{"formula": "Cd4SSe5Zn2", "sg": "#156", "case": "Mg(Zn) (site 2 of 2), 1/6 substitution", "xc": "HSE06@PBE", "calculated max. energy gap near EF [eV]": 1.574, "calculated energy of the lowest unoccupied state relative to the highest occupied state [eV]": 1.574}
{"formula": "AlNbO6Pb2", "sg": "#123", "case": "Al(i)⁰, calculated in a cell of 30 atoms", "xc": "DFT (PBE)", "calculated max. energy gap near EF [eV]": 0.876, "calculated energy of the lowest unoccupied state relative to the highest occupied state [eV]": 0.000}
{"formula": "BP", "sg": "#119", "case": "(001) biaxial strain, ε∥ = +1.5%", "measured": "unstrained BP (zinc blende, F-43m): band gap = 2.02 eV (single crystal, 298 K, indirect, photo-emf at Au contact)", "xc": "DFT (r2SCAN)", "calculated max. energy gap near EF [eV]": 1.092, "calculated energy of the lowest unoccupied state relative to the highest occupied state [eV]": 1.092}
{"formula": "As2Cd2Sr", "sg": "#164", "case": "La(Sr), +1.2% biaxial strain in the (0001) plane (indexed on the ordered cell), 1 in 6", "xc": "DFT (PBE)", "calculated max. energy gap near EF [eV]": 0.333, "calculated energy of the lowest unoccupied state relative to the highest occupied state [eV]": 0.000}
{"formula": "AgCl", "sg": "#166", "case": "Cd(Ag), +2.4% equibiaxial strain parallel to (111), Cd doping level 25%", "measured": "undoped AgCl (Fm-3m): band gap = 3.25 eV", "xc": "GFN1-xTB (tight binding)", "calculated max. energy gap near EF [eV]": 0.245, "calculated energy of the lowest unoccupied state relative to the highest occupied state [eV]": 0.000}
{"formula": "Cl6CsK5", "sg": "#12", "xc": "DFT (PBE)", "calculated max. energy gap near EF [eV]": 4.997, "calculated energy of the lowest unoccupied state relative to the highest occupied state [eV]": 4.997}
{"formula": "bütschliite C2CaK2O6", "case": "Ba(K), 1/8 substitution", "xc": "WC", "calculated max. energy gap near EF [eV]": 4.192, "calculated energy of the lowest unoccupied state relative to the highest occupied state [eV]": 0.000}
{"formula": "beta-InSe", "sg": "#194", "measured": "band gap = 1.34 eV (12 K, photoluminescence)", "xc": "HSEsol", "calculated max. energy gap near EF [eV]": 1.001, "calculated energy of the lowest unoccupied state relative to the highest occupied state [eV]": 1.001}
{"formula": "HgIn2S4", "sg": "#141", "case": "Sn(In), 1/8 substitution", "measured": "undoped HgIn2S4 (spinel, Fd-3m): band gap = 2.0 eV", "xc": "DFT (r2SCAN)", "calculated max. energy gap near EF [eV]": 0.672, "calculated energy of the lowest unoccupied state relative to the highest occupied state [eV]": 0.000}
{"formula": "ordered Al0.5Ga1.5O3", "sg": "#146", "case": "In(Al), 1/4 substitution", "measured": "Al0.5Ga1.5O3 (alloy, monoclinic beta, C2/m): band gap = 5.15 eV (film, XPS energy loss onset)", "xc": "HSE06@PBE", "calculated max. energy gap near EF [eV]": 4.656, "calculated energy of the lowest unoccupied state relative to the highest occupied state [eV]": 4.656}
{"formula": "Al4As5B", "sg": "#160", "xc": "B3LYP", "calculated max. energy gap near EF [eV]": 1.643, "calculated energy of the lowest unoccupied state relative to the highest occupied state [eV]": 1.643}
{"formula": "Ge6SeTe5", "sg": "#8", "xc": "HSE06@PBE", "calculated max. energy gap near EF [eV]": 0.748, "calculated energy of the lowest unoccupied state relative to the highest occupied state [eV]": 0.748}
{"formula": "AlGa5P6", "sg": "#21", "case": "C(P) (next to 4 Ga), 1/12 substitution", "xc": "rSCAN", "calculated max. energy gap near EF [eV]": 1.724, "calculated energy of the lowest unoccupied state relative to the highest occupied state [eV]": 0.000}
{"formula": "ordered Ge0.5Si2.5N4", "sg": "#6", "case": "Al(Si) (site 1 of 5), 20% Al substitution", "xc": "hybrid DFT (HSE06)", "calculated max. energy gap near EF [eV]": 4.425, "calculated energy of the lowest unoccupied state relative to the highest occupied state [eV]": 0.000}
{"formula": "ordered Hf0.5Zr0.5O2", "sg": "#115", "case": "Va(Hf)⁰, calculated in a cell of 24 atoms", "xc": "HSE06@PBE", "calculated max. energy gap near EF [eV]": 3.204, "calculated energy of the lowest unoccupied state relative to the highest occupied state [eV]": 1.570, "cell spin magnetic moment [μB]": 4, "maximum spin magnetic moment on a single atom [μB]": 0.418}
{"formula": "AlAs2Ga2P", "sg": "#6", "case": "As(P)⁰ (next to 3 Al and 1 Ga), calculated in a cell of 24 atoms", "xc": "HSE06@PBE", "calculated max. energy gap near EF [eV]": 1.865, "calculated energy of the lowest unoccupied state relative to the highest occupied state [eV]": 1.865}
{"formula": "MgZnF4", "sg": "Cmmm", "case": "neutral Mg-on-Zn antisite, 24-atom cell", "xc": "HSE06@PBE", "calculated max. energy gap near EF [eV]": 7.918, "calculated energy of the lowest unoccupied state relative to the highest occupied state [eV]": 7.918}
{"formula": "low quartz (O2Si)", "case": "Ge(Si), 1/9 substitution", "measured": "undoped O2Si (quartz, P3121): band gap = 9.0 eV (approximate)", "xc": "HSE06@PBE", "calculated max. energy gap near EF [eV]": 7.219, "calculated energy of the lowest unoccupied state relative to the highest occupied state [eV]": 7.219}
{"formula": "w-BN", "measured": "BN (phase not stated): band gap = 6.0 eV (indirect)", "xc": "DFT (r2SCAN)", "calculated max. energy gap near EF [eV]": 5.676, "calculated energy of the lowest unoccupied state relative to the highest occupied state [eV]": 5.676}
{"formula": "B2ClLaO4", "sg": "#2", "xc": "HSE06@PBE", "calculated max. energy gap near EF [eV]": 7.413, "calculated energy of the lowest unoccupied state relative to the highest occupied state [eV]": 7.413}
{"formula": "BaO8PbS2", "sg": "#26", "xc": "SCAN", "calculated max. energy gap near EF [eV]": 4.651, "calculated energy of the lowest unoccupied state relative to the highest occupied state [eV]": 4.651}
{"formula": "Al3LuO6", "sg": "#146", "case": "Va(Lu)⁰, calculated in a cell of 40 atoms", "xc": "hybrid DFT (HSE06)", "calculated max. energy gap near EF [eV]": 4.813, "calculated energy of the lowest unoccupied state relative to the highest occupied state [eV]": 1.413, "cell spin magnetic moment [μB]": 3, "maximum spin magnetic moment on a single atom [μB]": 0.630}
{"formula": "Bi2Se3", "case": "Va(Bi)⁰ in a sheet, calculated in a cell of 35 atoms", "xc": "PBEsol+D3(BJ)", "remark": "doubtful: the moment doesn't fit the electron count, so bands are partly filled on this k-mesh", "calculated max. energy gap near EF [eV]": 0.944, "calculated energy of the lowest unoccupied state relative to the highest occupied state [eV]": 0.000}
{"formula": "Te2W", "case": "2D sheet, in-plane strain εxx = εyy = -0.75%", "xc": "hybrid DFT (HSE06)", "calculated max. energy gap near EF [eV]": 1.646, "calculated energy of the lowest unoccupied state relative to the highest occupied state [eV]": 1.646}